Computed values

tetragonal AlHg₂CuS₄ [I4̄, tetragonal] by r²SCAN+rVV10 → rigidity modulus 23 GPa, Young's modulus E 62 GPa
cubic Zr₄BN₃ [Pm3̄m, cubic] by r2SCAN → rigidity modulus 159 GPa, Young's modulus E 390 GPa
Th2AsTe [R-3m] by r²SCAN+rVV10 → rigidity modulus 31 GPa, Young's modulus E 84 GPa
hexagonal Au₃Ag₂Ba₃ [P6̄2m, hexagonal] by r²SCAN+rVV10 → rigidity modulus 17 GPa, Young's modulus E 44 GPa
CaScRh2 [P4/mmm] by r2SCAN → rigidity modulus 42 GPa, Young's modulus E 111 GPa
thortveitite-type Mg₂As₂O₇ by r2SCAN → rigidity modulus 56 GPa, Young's modulus E 146 GPa
hexagonal GeSb₄Te₇ [P3̄m1, trigonal] by r²SCAN+rVV10 → rigidity modulus 22.7 GPa, Young's modulus E 55.6 GPa
Y2MoO3(SeO3)3 [P-1] by r²SCAN+rVV10 → rigidity modulus 43 GPa, Young's modulus E 112 GPa
cubic MgLiP [P4̄3m, cubic] by r2SCAN → rigidity modulus 43 GPa, Young's modulus E 100 GPa
cubic Zn₃Rh₄As [Im3̄m, cubic] by r2SCAN → rigidity modulus 84 GPa, Young's modulus E 221 GPa
triclinic UH₈C₆O₆ [P1̄, triclinic] by r2SCAN → rigidity modulus 8 GPa, Young's modulus E 20 GPa
monoclinic MgDy₄S₇ [Cm, monoclinic] by r²SCAN+rVV10 → rigidity modulus 42 GPa, Young's modulus E 107 GPa
orthorhombic V₂SrO₆ [Pnma, orthorhombic] by r²SCAN+U → rigidity modulus 46 GPa, Young's modulus E 116 GPa
monoclinic Co₂Fe₈Si [C2/m, monoclinic] by r2SCAN → rigidity modulus 82 GPa, Young's modulus E 214 GPa
hexagonal TiHf₂N [P6₃/mmc, hexagonal] by r2SCAN → rigidity modulus 89 GPa, Young's modulus E 224 GPa
C40 TaSi2 [P6422] by r2SCAN → rigidity modulus 157 GPa, Young's modulus E 373 GPa; vs experiment: shear modulus 151 GPa (295 K, resonant ultrasound spectroscopy), Young's modulus 359 GPa (295 K, resonant ultrasound spectroscopy)
Sc5Ga2Sb [Cmcm] by r²SCAN+rVV10 → rigidity modulus 60 GPa, Young's modulus E 145 GPa
rhombohedral RuCa₃O₆ [R3̄, rhombohedral] by r2SCAN → rigidity modulus 45 GPa, Young's modulus E 118 GPa
B2 RuTi by r2SCAN → rigidity modulus 118 GPa, Young's modulus E 303 GPa
orthorhombic Zn₃PtBa₄ [Pmm2, orthorhombic] by r2SCAN → rigidity modulus 7 GPa, Young's modulus E 18 GPa
tetragonal Bi₃Ba₆O₂ [I4/mmm, tetragonal] by r²SCAN+rVV10 → rigidity modulus 14 GPa, Young's modulus E 37 GPa
SrCuN [Pnma] by r²SCAN+rVV10 → rigidity modulus 38 GPa, Young's modulus E 97 GPa
YHf2Ru3 [P4/mmm] by r2SCAN → rigidity modulus 85 GPa, Young's modulus E 220 GPa
MnSn2O6 [P42/mnm] by r²SCAN+U → rigidity modulus 107 GPa, Young's modulus E 275 GPa
monoclinic SnRuMn [C2/m, monoclinic] by r2SCAN → rigidity modulus 57 GPa, Young's modulus E 152 GPa
Dy3Al4 [P-4m2] by r2SCAN → rigidity modulus 35 GPa, Young's modulus E 90 GPa
Sr2CuGeSi2 [Pmm2] by r²SCAN+rVV10 → rigidity modulus 47 GPa, Young's modulus E 114 GPa
tetragonal VLaO₄ [I4₁/a, tetragonal] by r²SCAN+rVV10 → rigidity modulus 49 GPa, Young's modulus E 132 GPa
orthorhombic Ga₂Ca₂O₅ [Pbca, orthorhombic] by r2SCAN → rigidity modulus 51 GPa, Young's modulus E 127 GPa
hexagonal CuYSi [P6₃/mmc, hexagonal] by r2SCAN → rigidity modulus 61 GPa, Young's modulus E 151 GPa
orthorhombic Cu₄Ni₂Sr₃P₆ [Immm, orthorhombic] by r2SCAN → rigidity modulus 50 GPa, Young's modulus E 126 GPa
tetragonal BiNi₂Sr₅ [I4/mcm, tetragonal] by r2SCAN → rigidity modulus 14 GPa, Young's modulus E 35 GPa